PET-OMAD-S (machine-learned potential) gives GaB2N3 (Imm2) a shear modulus (VRH average) of 223.7 GPa, a VRH Young's modulus of 534.1 GPa, a Poisson's ratio (Hill) of 0.194, a HV (empirical estimate) of 33.78 GPa, a longitudinal sound velocity vl (polycrystalline) of 10.87 km s⁻¹ and a shear sound speed (polycrystalline) of 6.699 km s⁻¹. GGA-PBEsol gives Nowotny–Juza LiZnP (-0.5% uniaxial deformation along [001]) (remark: doubtful) a longitudinal stress in uniaxial tension (+) or compression (−) of -0.881 GPa. GGA-PBEsol gives CsRbHfI6 (F-43m) a mass density of 5.076 g/cm^3, a mean distance to the closest neighbouring atom of 3.104 Å, a lattice parameter a of 11.49 Å and an average distance from the Hf site to its 6 nearest neighbors of 2.830 Å. LDA predicts that marcasite FeS2 (Pnnm) (-1.6% uniaxial strain along [001]) has a V/N of 12.7 A^3/atom. Measurements on unstrained FeS2 (Pnnm) find a volume of 13.61 Å³/atom (diffraction). PBE+D3(BJ) gives AuHg3 (Pm-3m) a V/N of 21.2 A^3/atom. GGA-PBEsol gives NaI (Fm-3m) (-1% biaxial strain in the (111) plane) a theoretical bandgap of 3.60 eV. As measured, unstrained NaI (Fm-3m) has an optical gap of 5.6 eV (lowest absorption peak). MACE-MPA-0 (machine-learned potential) predicts that SnGeSi2O8 (C2) (+2% biaxial strain in the (010) plane, other dimensions held) has an elastic strain energy of 2.111 meV atom⁻¹ and a mean biaxial stress (tension positive) of 1.009 GPa. HSE06@PBE gives Ga5AlP4As2 (Cm) (-4.5% biaxial strain in the (100) plane) a theoretical smallest direct gap of 2.010 eV. PET-OMat-S (machine-learned potential) predicts that Ti2NbGe6 (C222) has a shear modulus (VRH average) of 77.62 GPa, a VRH Young's modulus of 192.0 GPa, a Poisson's ratio (Hill) of 0.237, a longitudinal sound velocity vl (polycrystalline) of 5.641 km s⁻¹, a shear sound speed (polycrystalline) of 3.311 km s⁻¹ and an elastic-constant Debye temperature TD of 431.2 K. GGA-PBE predicts that FeCo4Ni3 (P-4m2) (remark: doubtful: the average over energy may be far from the value at the Fermi level itself, and can even change the other way) has a DOS near EF (about ±0.2 eV) of 0.986 states/eV per atom. SevenNet-l3i5 (machine-learned potential) gives Li2TiMoO4 (P-6m2) a V/N of 9.5 A^3/atom. GGA-PBEsol predicts that 2H-ZnS (+1% uniaxial deformation along [0001]) has a V/N of 19.3 A^3/atom. Experiment gives unstrained ZnS (P63mc) a volume of 19.81 Å³/atom (diffraction). PET-OMAD-S (machine-learned potential) gives Cd3Mg3S4Se2 (P3m1) a bulk modulus B0 of 54 GPa. optB86b-vdW gives NaMgAs (P4/nmm) (biaxially strained by -0.75% in the (001) plane) an elastic strain energy of 0.759 meV atom⁻¹ and a mean biaxial stress (tension positive) of -0.602 GPa. GGA-PBEsol predicts that CsGeI3 (R3m) has a mass density of 4.867 g/cm^3, a mean distance to the closest neighbouring atom of 3.093 Å, a lattice parameter a of 8.253 Å, a c-axis length of 10.17 Å and an average distance from the I site to its 2 nearest neighbors of 2.928 Å. Experiment gives CsGeI3 (R3m) a = 8.358, c = 10.61 Å (293 K, diffraction). HSE06@PBE predicts that Sr2LaTaO6 (Pmm2) has a theoretical bandgap of 3.91 eV.